DFT-PBE predicts that a (100) thin film of PdNi<sub>5</sub> (~8 Å thick ({110} of the parent cubic lattice), outermost Ni replaced by Mn) has a magnetization M of 1.73 μ_B/atom.
DFT-r2SCAN gives Co<sub>3</sub>B [Pnma] a magnetization M of 1.03 μ_B/atom. In experiments on it, the saturation moment per atom is 0.84 μB (Fe3C type, bulk magnetic measurements).
DFT-r2SCAN gives Hf<sub>2</sub>MnAs<sub>2</sub> [Cm] a magnetization M of 0.67 μ_B/atom.
vdW-DF-cx predicts that a (11-20) thin film of HfSiC<sub>2</sub> (approximately 10 Å thick, indexed in the ordered unit cell, with V on the outermost Hf sites) has a magnetization M of 0.07 μ_B/atom.
DFT-PBE predicts that A-Gd<sub>2</sub>O<sub>3</sub>(0001) surface (5.8 Å thick film) has a magnetization M of 2.80 μ_B/atom.
revPBE gives a (110) film of Fe3Ga (about 8 Å thick) a magnetization M of 1.71 μ_B/atom.
DFT-PBE predicts that a (110) film of FeCo (about 8 Å thick, with Ni for the outermost Co) has a magnetization M of 2.04 μ_B/atom.
LAK predicts that MnVO<sub>3</sub> [R3c] has a magnetization M of 1.20 μ_B/atom.
DFT-PBEsol gives CsCl-type CoSi [Pm-3m] a magnetization M of 0.24 μ_B/atom.
DFT-r2SCAN predicts that Fe2AlO4 spinel [Fd-3m] has a magnetization M of 1.29 μ_B/atom.
DFT-HSE06 predicts that TiTaO<sub>4</sub> [I4<sub>1</sub>md] has a magnetization M of 0.17 μ_B/atom.
DFT-PBE predicts that the (110) surface of Co2FeAl [Fm-3m] (8.0 Å film) has a magnetization M of 1.18 μ_B/atom.
DFT-PBE gives Co<sub>3</sub>Ag<sub>3</sub>Cu<sub>3</sub>In<sub>2</sub>Pd [P3m1] a magnetization M of 0.40 μ_B/atom.
rVV10 gives MnFeSSe [Pmm2] (remark: doubtful) a magnetization M of 0.32 μ_B/atom.
DFT-PBE predicts that L10 NiFe(110) surface [P4/mmm] (10.7 Å thick film) has a magnetization M of 1.70 μ_B/atom.
DFT-PBEsol predicts that Ni<sub>2</sub>Cu<sub>3</sub>(001) surface [Immm] (12.7 Å thick film) (remark: doubtful) has a magnetization M of 0.13 μ_B/atom.
PW91 gives Hf<sub>3</sub>VO<sub>8</sub> [C2/m] a magnetization M of 0.08 μ_B/atom.
DFT-PBEsol gives the (010) surface of Fe3Ni [Cmmm] (5.8 Å film) a magnetization M of 2.17 μ_B/atom.
DFT-PBE predicts that FeB-type MnB(001) surface (6.2 Å thick film) has a magnetization M of 0.84 μ_B/atom.
DFT-PBEsol predicts that tetragonal Fe<sub>2</sub>B has a magnetization M of 1.16 μ_B/atom. When it is measured, the net moment is 1.27 μB/atom (at a low temperature, by magnetometry, on a single crystal).
vdW-DF-cx predicts that hexagonal close-packed Ni(10-10) surface (10.6 Å thick film) has a magnetization M of 0.66 μ_B/atom.
HSE03 gives CrSBr [Pmmn] a magnetization M of 1.00 μ_B/atom. In the lab, it shows a saturation moment per atom of 0.9167 μB (orthorhombic layered van der Waals, single crystal, in a saturating field, magnetization).
r2SCAN+rVV10 predicts that HfWV<sub>2</sub>O<sub>8</sub> [Pmmm] has a magnetization M of 0.28 μ_B/atom.
DFT-PBE gives Ti<sub>2</sub>CrN<sub>3</sub>(110) surface [I4/mmm] (6.3 Å thick film) a magnetization M of 0.42 μ_B/atom.